Calculated properties

fluorite-type SrCl2 (Fm-3m) by rev-vdW-DF2 → atomic volume 28 Å³ per atom; vs measured: volume = 28.30 Å³/atom (diffraction)
sperrylite (PtAs2) by BEEF-vdW → atomic volume 19 Å³ per atom; vs measured: volume = 17.71 Å³/atom (diffraction)
rock-salt BaO (Fm-3m) by revPBE → atomic volume 22 Å³ per atom
lacunar spinel GaNb4S8 by LAK → atomic volume 20 Å³ per atom; vs measured: volume = 19.14 Å³/atom (293 K, diffraction)
cubic Te1 Yb1 (Fm-3m) by PBE → atomic volume 31 Å³ per atom; vs measured: volume = 32.31 Å³/atom (diffraction)
rock-salt LiBr (Fm-3m) by PBE → atomic volume 21 Å³ per atom; vs measured: volume = 20.81 Å³/atom (diffraction)
tetragonal Pt1 S1 (P4_2/mmc) by PBE → atomic volume 19 Å³ per atom; vs measured: volume = 18.36 Å³/atom (diffraction)
monoclinic Cl1 Nb1 O8 Pb2 Se2 (P2_1) by rev-vdW-DF2 → atomic volume 17 Å³ per atom; vs measured: volume = 16.40 Å³/atom (293 K, diffraction)
tetragonal Hf3 Si2 (P4/mbm) by vdW-DF-cx → atomic volume 18 Å³ per atom
zinc-blende GaAs by revPBE → atomic volume 24 Å³ per atom; vs measured: volume = 22.59 Å³/atom (diffraction)
tetragonal Au2 Er1 (I4/mmm) by OFR2 → atomic volume 20 Å³ per atom; vs measured: volume = 19.94 Å³/atom (diffraction)
cubic Ga1 Pd2 Zr1 (Fm-3m) by r2SCAN → atomic volume 16 Å³ per atom
CdCr2S4 thiospinel by r2SCAN0 → atomic volume 19 Å³ per atom; vs measured: volume = 19.05 Å³/atom (diffraction)
monoclinic I1 Sb1 Te1 (C2/m) by r2SCAN → atomic volume 38 Å³ per atom; vs measured: volume = 34.63 Å³/atom (diffraction)
L12 ThRh3 by PBEsol → atomic volume 17 Å³ per atom; vs measured: volume = 17.82 Å³/atom (diffraction)
C49 ZrSi2 by MS2 → atomic volume 17 Å³ per atom; vs measured: volume = 16.79 Å³/atom (diffraction)
orthorhombic Ag8GeS6 by BLYP (remark: it relaxed far from the starting structure) → atomic volume 23 Å³ per atom; vs measured: volume = 19.99 Å³/atom (diffraction)
monoclinic Br1 Fe1 O5 Te2 (P2_1/c) by PBEsol → atomic volume 16 Å³ per atom; vs measured: volume = 16.67 Å³/atom (291 K, diffraction)
DyFeO3 (Pnma) by r2SCAN0 → atomic volume 11 Å³ per atom; vs measured: volume = 11.31 Å³/atom (293 K, diffraction)
BaSnS2 (P21/c) by PBE → atomic volume 30 Å³ per atom; vs measured: volume = 28.57 Å³/atom (diffraction)
hexagonal C1 Cr2 Ga1 (P6_3/mmc) by HSEsol → atomic volume 12 Å³ per atom
Ag2Nb(S2)(P2S6) (Pnma) by HSE06+D3 → atomic volume 20 Å³ per atom; vs measured: volume = 20.92 Å³/atom (diffraction)
hexagonal Ca5 F1 O12 P3 (P6_3/m) by BLYP → atomic volume 13 Å³ per atom; vs measured: volume = 12.52 Å³/atom (diffraction)
cubic As1 Gd1 (Fm-3m) by optB88-vdW → atomic volume 25 Å³ per atom; vs measured: volume = 25.08 Å³/atom (diffraction)
NaCl-type NaH by AM05 → atomic volume 14 Å³ per atom; vs measured: volume = 14.53 Å³/atom (diffraction)
tetragonal Au1 Si3 Sr1 (I4mm) by revPBE → atomic volume 20 Å³ per atom
hexagonal GeO2 by BEEF-vdW → atomic volume 14 Å³ per atom; vs measured: volume = 13.54 Å³/atom (298 K, diffraction)
tetragonal As2 Zn3 (P4_2/nmc) by r2SCAN-L → atomic volume 21 Å³ per atom; vs measured: volume = 20.33 Å³/atom (diffraction)
cubic Laves phase LaIr2 by AM05 → atomic volume 18 Å³ per atom; vs measured: volume = 18.92 Å³/atom (diffraction)
B2 YRh (Pm-3m) by RPBE → atomic volume 21 Å³ per atom; vs measured: volume = 19.77 Å³/atom (diffraction)
marcasite-type RuP2 (Pnnm) by B3LYP → atomic volume 15 Å³ per atom; vs measured: volume = 14.42 Å³/atom (diffraction)
orthorhombic Ba3 Cs2 O14 P4 (P2_12_12_1) by vdW-DF3-opt2 → atomic volume 17 Å³ per atom; vs measured: volume = 17.60 Å³/atom (296 K, diffraction)